Crystal  Symmetry  System  Functional  Remark  Result  experiment
FeAl  -  (110) film, t ≈ 8 Å, outermost Al atoms replaced with Sn  DFT (PBE)  -  WF 4.2 eV  -
SnO  Pmn2_1, no. 31  sheet, number of layers: 1  HSE06@PBE  -  calculated bandgap 3.3 eV  SnO (P4/nmm): optical gap 4.2 eV (nanostructure, 1 layer, electron energy-loss onset)
BaSrHf2O6  Cmmm, no. 65  -  vdW-DF-cx  -  electron band mass 0.47 m_e  -
NiCoS2 (10-10)  P-3m1, no. 164  slab thickness = 5.8 Å  DFT (PBEsol)  -  WF 5.4 eV  -
Pt2GeSi  Pmn21  (100) surface, 5.4 Å film  DFT (PBEsol)  -  electronic DOS in a window of about ±0.2 eV centered on the Fermi energy 0.437 states/eV per atom  -
ordered W0.75Mo0.25S2  Pmm2, no. 25  neutral S vacancy (V_S) (site 4 of 4), 24-atom supercell  DFT (PBEsol)  -  calculated largest gap near E_F 0.406 eV; calculated energy of the lowest unoccupied state relative to the highest occupied state 0.406 eV  W0.75Mo0.25S2 (alloy, P63/mmc): band gap 2.27 eV (1 layer, 300 K, scanning tunnelling spectroscopy)
ordered W0.5Mo0.5O3  Pm, no. 6  sheet, number of layers: 1  rev-vdW-DF2  doubtful  electron affinity χ 7.8 eV  -
BiSb3Te6  -  neutral Sb antisite on the Te site (Sb_Te) (site 2 of 6) in a sheet, 20 atoms per supercell, pure elements as reference  DFT-LDA  doubtful: it includes the strain energy of another functional's geometry  defect formation energy 0.9 eV  -
Zn2Mn3O8  P6_3mc, no. 186  neutral O vacancy (V_O) (next to 3 Mn), 26-atom supercell  DFT (PBEsol)  -  total spin moment per cell 18 μB; maximum site-projected spin moment 2.379 μB  -
ordered Ga0.5Al0.5P  P-4m2, no. 115  -  GFN1-xTB (tight binding)  -  VRH shear modulus G 37.46 GPa; Hill-averaged Young's modulus 95.21 GPa; elastic stiffness coefficient c11 126.4 GPa; elastic stiffness coefficient c12 29.98 GPa; elastic stiffness coefficient c13 51.74 GPa; elastic stiffness coefficient c33 103.3 GPa  -
HfTa2W3C6  Pm  -  DFT (PBEsol)  -  V/N 11 Å³ per atom  -
Mn3Ir (0001)  P6_3/mmc, no. 194  slab thickness = 5.9 Å  DFT (PBE)  doubtful: it includes the strain energy of another functional's geometry  surface energy γ 3.0 J m⁻²  -
α-GeS  -  sheet, 3L  vdW-DF  -  electron affinity χ 3.5 eV  GeS (Pnma): electron affinity 4.11 eV (photoemission ionisation energy minus band gap)
Mg3As2  P4_2/nmc, no. 137  neutral Mg vacancy (V_Mg) (site 3 of 3), 40-atom supercell  AM05  -  calculated largest gap near E_F 1.309 eV; calculated energy of the lowest unoccupied state relative to the highest occupied state 0.000 eV  undoped Mg3As2 (cubic, Ia-3): band gap 2.6 eV
Ti2Ni2AlSb  R3m, no. 160  Y at the Ti position (Y_Ti) (site 1 of 2), site fraction 1/8  DFT (PBEsol)  -  energy of substitution 0.6 eV  -
AuAl  Pnma  -  DFT (PBEsol)  -  V/N 17 Å³ per atom  -
rutile CoF2  -  (001) biaxial strain, ε_∥ = -1.6%  PW91  -  maximum site-projected spin moment 2.691 μB  unstrained CoF2 (P42/mnm): ordered moment 2.57 μB (for Co, at a low temperature)
cubic Laves phase ZrMo2  -  W at the Mo position (W_Mo), site fraction 1/16  AM05  -  electronic DOS in a window of about ±0.4 eV centered on the Fermi energy 0.604 states/eV per atom  -
MnAsO3  R3m, no. 160  -  DFT (PBEsol)  -  electronic DOS in a window of about ±0.4 eV centered on the Fermi energy 0.152 states/eV per atom; spin polarization near the Fermi level 93.45 %; maximum site-projected spin moment 3.661 μB  -
ordered InSe0.5S0.5  P3m1, no. 156  sheet, 2L  vdW-DF-C09  -  hole effective mass (harmonic mean over directions) 3.073 m_e  -
CoFe (110)  Pm-3m, no. 221  slab thickness = 11.6 Å  DFT (PBEsol)  doubtful: the cells may differ in a second way, such as a distortion that only some of them made, so their differences needn't come from the stated change  WF 4.9 eV  -
SnMoS2Se2  Pm, no. 6  sheet, number of layers: 1  r2SCAN+rVV10  -  energy of cleavage 0.4 J m⁻²  -
WN (10-10)  P6_3/mmc, no. 194  slab thickness = 9.8 Å  PET-MAD-S 1.6 (machine-learned potential)  -  surface energy γ 1.0 J m⁻²  -
stishovite (SiO2)  P4_2/mnm, no. 136  F at the O position (F_O), 6.25% F doping  DFT (PBEsol)  -  lattice parameter a 4.260 Å; unit-cell parameter c 2.716 Å; average of the 3 shortest interatomic distances from the doping site 1.969 Å; volumetric strain based on volume per atom 4.476 %  -